{"compound": "nickel boride (NiB4)", "space_group": "R-3m", "system": "-1% biaxial strain parallel to (0001)", "method": "HSE", "remark": "without LO-TO splitting", "highest zone-center phonon frequency [cm-1]": 988}
{"compound": "strontium gold phosphide (Sr2AuP)", "space_group": "R-3m", "method": "DFT-LDA", "remark": "doubtful: it includes the strain energy of another functional's geometry", "energy relative to the Fm-3m structure [meV/atom]": 88.84}
{"compound": "intermetallic Nb2Rh", "space_group": "I4/mcm", "method": "r²SCAN", "resistivity from phonons at 300 K (in the basal plane) [μΩ cm]": 58.95, "resistivity from phonons at 300 K (along c) [μΩ cm]": 61.94, "electron-phonon coupling constant λ": 0.590, "electrons' mean free path at 300 K [nm]": 3.017}
{"compound": "intermetallic Ba2NiLi", "space_group": "R3m", "method": "r2SCAN+rVV10", "formation energy [eV/atom]": 0.15}
{"compound": "Heusler Pd2MnGe", "space_group": "Fm-3m", "method": "r²SCAN", "remark": "without LO-TO splitting", "highest zone-center phonon frequency [cm-1]": 202}
{"compound": "MgZn2HgTe4", "space_group": "Pm", "method": "PET-OMat-S (machine-learned potential)", "bulk modulus [GPa]": 37}
{"compound": "HgMg2S2Se", "space_group": "R3m", "method": "DFT-LDA", "hole mass (harmonic mean over directions) [m_e]": 0.219}
{"compound": "intermetallic Al3NiPt4", "space_group": "I4/mmm", "method": "HSE", "transverse speed of sound in a polycrystal [km/s]": 2.482, "elastic Debye temperature [K]": 345.0}
{"compound": "ZnAu2SiTe4", "space_group": "I-42m", "method": "PET-OMAD-S (machine-learned potential)", "remark": "without LO-TO splitting", "highest zone-center phonon frequency [cm-1]": 318}
{"compound": "intermetallic LuRuIrGa2", "space_group": "I-4m2", "method": "r2SCAN+SOC", "density of states within about 0.2 eV of the Fermi level [states/eV per atom]": 0.325}
{"compound": "magnesium nickel antimonide (MgNi2Sb)", "space_group": "Immm", "method": "r²SCAN", "density of states within about 0.4 eV of the Fermi level [states/eV per atom]": 0.427, "highest zone-centre vibration of the computed cell [cm⁻¹]": 288.9}
{"compound": "Zn3STe2", "space_group": "Imm2", "method": "r2SCAN+rVV10", "mean electron effective mass [m_e]": 0.14}
{"compound": "tungsten titanium tin sulfide (WTiSn2S8)", "space_group": "C2/m", "method": "HSEsol", "volume [Å³/atom]": 21.6}
{"compound": "intermetallic HfTiWPd", "space_group": "P4mm", "system": "in the HfTiNbPd lattice", "method": "HISS+SOC", "computed band gap [eV]": 0.00}
{"compound": "strontium silver arsenide (Sr2AgAs)", "space_group": "Fm-3m", "method": "PBEsol+D3", "volume [Å³/atom]": 26.3}
{"compound": "potassium magnesium silver telluride (KMgAgTe2)", "space_group": "I-4m2", "method": "DFT-LDA", "formation energy [eV/atom]": -0.75}
{"compound": "CsIBr2", "space_group": "R-3m", "method": "AM05", "hole mass (harmonic mean over directions) [m_e]": 1.303, "shear modulus (Hill average) [GPa]": 5.28, "Young's modulus (Hill average) [GPa]": 13.75, "elastic constant C11 [GPa]": 22.33, "elastic constant C12 [GPa]": 9.52}
{"compound": "zirconium platinum silicide (ZrPtSi)", "space_group": "Pnma", "method": "GGA-PBEsol", "shear modulus (Hill average) [GPa]": 110.5, "Young's modulus (Hill average) [GPa]": 280.0, "Poisson's ratio (Hill average)": 0.267, "longitudinal speed of sound in a polycrystal [km/s]": 5.664, "transverse speed of sound in a polycrystal [km/s]": 3.195, "elastic Debye temperature [K]": 419.3}
{"compound": "HgNa2SiS4", "space_group": "I-42m", "system": "in the Ag2HgSiS4 lattice", "method": "PET-OMat-S (machine-learned potential)", "remark": "without LO-TO splitting", "highest zone-center phonon frequency [cm-1]": 524}
{"compound": "low-pressure Mg3BN3", "system": "+1.6% biaxial strain parallel to (10-10)", "measured": "unstrained Mg3BN3 (P63/mmc): volume 12.46 Å³/atom (diffraction)", "method": "GGA-PBEsol", "volume [Å³/atom]": 12.6}
{"compound": "La2Co2O3S2", "space_group": "I4/mmm", "method": "optB88-vdW", "remark": "not the ground state", "volume [Å³/atom]": 15.6}
{"compound": "ordered Mg0.2Zn0.8Se0.4Te0.6", "space_group": "I-4m2", "method": "MGGAC", "computed band gap [eV]": 2.48}
{"compound": "hafnium tin oxide (HfSnO4)", "space_group": "I41/amd", "method": "B1WC", "computed smallest direct gap [eV]": 4.045}
{"compound": "barium strontium niobium oxide (Ba3SrNb2O9)", "space_group": "P-3m1", "system": "uniaxial strain ε = +2% along [11-20]", "measured": "unstrained Ba3SrNb2O9 (P63/mmc): volume 16.33 Å³/atom (diffraction)", "method": "GGA-PBEsol", "volume [Å³/atom]": 15.6}